Computed values

PBE+U run on LiNbO3-type MgTiO₃ finished: mean atomic volume = 10.7 A^3/atom [experimental value: MgTiO3 (R-3): volume = 10.25 Å³/atom (diffraction)]
DFT (LDA) run on cubic PbTiO₃ (space group Pm3̄m), starting from the Pm-3m structure finished: incompressibility = 207 GPa [experimental value: PbTiO3 (tetragonal perovskite, P4mm): bulk modulus = 82.4 GPa (Birch-Murnaghan fit, K0' assumed 4.0, X-ray diffraction compression)]
DFT-PBEsol run on SrCaNi₄As₄ (space group C2/m), uniaxial strain ε = +3% along [100] finished: unit-cell edge length a = 11.08 Å, lattice parameter b = 4.051 Å, unit-cell parameter c = 8.134 Å, crystal density = 6.527 g cm⁻³, mean nearest-neighbour (NN) spacing = 2.498 Å, shortest center-to-vertex distance in the As coordination polyhedron = 2.323 Å
PW91 run on PbSnCl4, sheet finished: calculated VBM–CBM gap = 2.50 eV
DFT-PBEsol run on NaGaOS (space group P3m1) finished: E_f = -0.94 eV atom⁻¹
DFT-PBEsol run on WNb (space group P2₁/m) finished: avg. NN distance at the Nb site (8 neighbors) = 2.778 Å
PBE+D3(BJ) run on In₆TeSe₂S₃ (space group Cm), uniaxial strain ε = -2.4% along [100] finished: m_h* (harmonic average over directions) = 0.190 m_0, strain-induced change in total energy = 2.850 meV/atom, σ_uniaxial (tensile > 0) = -1.300 GPa
PET-OMAD-S (machine-learned potential) run on Hf2ZrN2 (space group R-3m) finished: incompressibility = 194 GPa
PET-OMAD-S (machine-learned potential) run on CdHgSe₂ (space group P4̄m2), +1% (001) biaxial strain finished: strain-induced change in total energy = 0.678 meV/atom, mean in-plane normal stress in the tension-positive convention = 0.378 GPa
DFT (LDA) run on Al₃B₄N₇ (space group Cm), under 8 GPa finished: conduction-band effective mass = 0.56 m_0
DFT-PBEsol run on β-PbF₂, Aea2 (Aba2) before optimization (remark: doubtful) finished: static k value = 25.3 [experimental value: static permittivity = 29 (fluorite, single crystal, 298 K)]
BLYP run on L12 Fe₃Ge finished: DOS within ~0.2 eV of E_F = 0.750 states/eV per atom, average Fermi velocity = 2.690 10⁵ m/s, near-E_F spin polarization = -42.54 %, maximum site-projected spin moment = 2.227 μ_B [experimental value: ordered moment = 2.2 μB (for Fe, by magnetisation measurements)]
r²SCAN+rVV10 run on Ba₃ZrHf₂O₉ (space group P4/mmm) (remark: doubtful) finished: m_h* (harmonic average over directions) = 1.264 m_0
DFT-PBEsol run on SnC (space group P6₃mc), uniaxial strain ε = +3% along [11̄00] finished: mean atomic volume = 16.1 A^3/atom
optB88-vdW run on MnFe₂Pd₃Ni₆ (space group Pmm2) finished: calculated VBM–CBM gap = 0.00 eV
DFT-PBEsol run on TaWC₂ (space group R3̄m), uniaxial strain ε = +0.8% along [11̄00] finished: unit-cell edge length a = 3.128 Å, unit-cell parameter c = 15.15 Å, crystal density = 15.17 g cm⁻³, mean nearest-neighbour (NN) spacing = 2.192 Å, shortest center-to-vertex distance in the W coordination polyhedron = 2.187 Å, longest W–X distance (X = first-shell neighbor) = 2.193 Å